TaNbIn [I4mm]; r2SCAN+SOC; density of electronic states g(E) within roughly 0.2 eV on either side of the Fermi level 0.705 states/eV per atom; average Fermi velocity 3.846 10⁵ m/s
ZrCr2SiC4 [P3m1]; MACE-MPA-0 (machine-learned potential); bulk modulus 110 GPa
Ru3WTaTi [P3m1]; r2SCAN+SOC; volume 15.0 Å3/atom
MgCd4SeTe4 [R3m]; HSE12s; theoretical band gap 1.45 eV
Al2CaSb2 [R-3m]; PET-OMAD-S (machine-learned potential); formation energy from the elements -0.41 eV/atom
InPdSc [Cmcm]; SevenNet-0 (machine-learned potential) (remark: without LO-TO splitting); ω_max(Γ) 179 cm^-1
SiP [R3m], +3% uniaxial strain along [1-100]; LDA; theoretical band gap 0.00 eV; vs observed: unstrained SiP (Cmc21): band gap = 1.71 eV
Hf8CN [Fm-3m]; PBEsol; polycrystalline Poisson's ratio ν (Hill average) 0.273; speed of sound (longitudinal, polycrystalline) 4.425 km/s; vt (polycrystal) 2.473 km/s; ΘD (elastic) 312.5 K
OsCs2O2Br4 [C2/m]; r2SCAN; theoretical band gap 2.00 eV
Ti2Hf2CN3 [P4mm]; r2SCAN; density of electronic states g(E) within roughly 0.2 eV on either side of the Fermi level 0.303 states/eV per atom
NiVTi [I4mm]; PBEsol; lowest optical-branch frequency at the BZ center (negative for an imaginary mode) 166.2 cm^-1
FeSi2 [Fm-3m], +3.6% biaxial strain in the (001) plane; r2SCAN; density ρ 4.754 g/cc; average nearest-neighbour interatomic distance 2.337 Å; shortest Si–X distance (X in the first shell) 2.337 Å; maximum distance from Si to its first-shell neighbors 2.337 Å; perpendicular strain ε⊥ along the (001) normal -4.423 %; vs observed: unstrained FeSi2 (β, Cmce): density = 4.929 g/cm³